[GGA-PBE] NdNbB2S (P3m1): volume = 14.1 Å³ per atom
[r²SCAN+U] MnFeF6 (C2/c): density = 3.71 g/cm³, energy above competing phases = 15 meV/atom
[r²SCAN+rVV10] PbHgO (P4/nmm): magnetic moment = 0.00 μB per atom
[r²SCAN+U] NaMn4O8 (P2) (remark: the magnetic order is undecided): largest atomic moment = 3.26 μB, magnetisation = 0.00 T, lead of parallel spins over the best other order = -1 meV per magnetic atom
[r2SCAN meta-GGA] Ru3Be5Si (Amm2), no spin: density = 6.35 g/cm³, cohesive energy = 4.86 eV/atom, states at Fermi level = 0.386 per eV per atom
[HSE06 hybrid DFT] AlPO3 (R-3): computed band gap = 5.03 eV
[a learned potential, on a structure that the potential relaxed and DFT didn't] Pb2ZrReO6 (C2/m): volume by a learned potential, on a structure that it relaxed and DFT didn't = 13.26 Å³ per atom, formation energy by a learned potential, on a structure that it relaxed and DFT didn't = -1.983 eV per atom, energy above rivals by a learned potential, on a structure that it relaxed and DFT didn't = 87 meV per atom
[r2SCAN meta-GGA] BeCN2 (Cmme): formation energy = -0.45 eV per atom
[r²SCAN+rVV10] Bi2PtO2 (I4/mmm): density = 12.53 g/cm³, cohesive energy = 4.04 eV/atom, states at Fermi level = 0.022 per eV per atom
[r2SCAN meta-GGA] LuSn2NbO6 (I4/m): magnetic moment = 0.00 μB per atom
[r²SCAN+U] Y2FeScO6 (R3): magnetic moment = 0.00 μB per atom
[r²SCAN+rVV10] hexagonal lanthanum(III) oxide: volume = 16.2 Å³ per atom; vs experiment: La2O3 (Ia-3): volume 18.62 Å³/atom (diffraction)
[GGA-PBE] LuMoCS (P6_3mc): volume = 14.5 Å³ per atom
[r2SCAN meta-GGA] AgCu(NO2)2 (C2/m): density = 4.39 g/cm³, energy above competing phases = 194 meV/atom, cohesive energy = 3.65 eV/atom
[r2SCAN meta-GGA] K2RuO4 (P-62m): density = 3.69 g/cm³, energy above competing phases = 36 meV/atom, cohesive energy = 4.24 eV/atom
[r2SCAN meta-GGA] Ti6PtZnN2 (Fm-3m): formation energy = -1.15 eV per atom
[r²SCAN+U fit to orders] RbMnF4 (Pbam), transition: Curie: Curie-Weiss temperature by the fit to orders = 129 K, magnon bandwidth by the fit to orders = 33 meV, spin-wave stiffness by the fit to orders = 14 meV Å²; vs experiment: RbMnF4 (P21/c): Curie-Weiss temperature -14 K (powder, magnetic susceptibility)
[r²SCAN+D4] ordered Ge0.5Si0.5F4 (P-43m): energy above competing phases = 7 meV/atom
[r²SCAN+U] Ag2Ni2TiO5 (Pm): volume = 11.8 Å³ per atom
[r²SCAN+U] RbCr(SO4)2 (P-3): formation energy = -1.93 eV per atom
[HSE06 hybrid DFT] MnIn2GaO6 (P-6m2): band gap by HSE06 = 1.26 eV
[r²SCAN+rVV10] Hg(NO3)2 (P2_1/c): lattice energy = 143.8 kJ/mol
[r²SCAN+rVV10] FeNb2S4 (Cc): largest atomic moment = 3.17 μB, magnetisation = 0.00 T
[PBE0] KF2 (I4/mmm): volume = 17.5 Å³ per atom
[r²SCAN+rVV10] MgBe2P2 (P-3m1): volume = 14.2 Å³ per atom
[r2SCAN meta-GGA] Lu2Ni2In (Cmmm): bulk modulus = 92 GPa
[r2SCAN meta-GGA] Mn2FeIrSi (P2_1): magnetic moment = 1.29 μB per atom
[HSEsol] β-silver monoiodide: formation energy = -0.36 eV per atom; vs experiment: formation enthalpy -62 kJ/mol (at 298 K, from a thermochemical table)
[GGA-PBE] GdMgAu2 (P4/mmm): shear modulus = 21 GPa, Young's modulus = 58 GPa
[r2SCAN meta-GGA] HfMn2Si2 (I4/mmm): density = 8.06 g/cm³, cohesive energy = 4.99 eV/atom, states at Fermi level = 0.384 per eV per atom
[HSE06 hybrid DFT] CsZnBrCl3 (P1): computed least direct gap = 3.52 eV
[r2SCAN meta-GGA] Li2AlBO4 (I-4): volume = 8.6 Å³ per atom; vs experiment: Li2AlBO4 (P21/c): volume 10.18 Å³/atom (293 K, diffraction)